According to MACE-MPA-0+D3(BJ) (machine-learned potential), ZrSnS2Se2 (Pm) has a volume of 23 A^3/atom. At the GGA-PBEsol level, cubic niobium tungsten carbide (NbW3C4) (Pm-3m) shows a volume of 10 A^3/atom. According to PET-MAD-S 1.6 (machine-learned potential), trigonal ordered Mg0.5Zn0.5O (P3m1) has a volume of 12 A^3/atom. According to GGA-PBE, YScTa2O8 (P2) has a volume of 12 A^3/atom. At the PBE+D3(BJ) level, monoclinic Zr3S4Se2 (C2/m) shows a volume of 23 A^3/atom. According to r²SCAN, cubic Ag (Fm-3m) has a volume of 17 A^3/atom. In experiments on it, the volume is 17.06 Å³/atom (diffraction). According to GGA-PBEsol, hexagonal diamond (C) has a volume of 6 A^3/atom. Experimentally, it has a volume of 5.56 Å³/atom (diffraction). According to MACE-MPA-0 (machine-learned potential), monoclinic lanthanum yttrium tantalum oxide (LaYTa2O8) (P2) has a volume of 13 A^3/atom.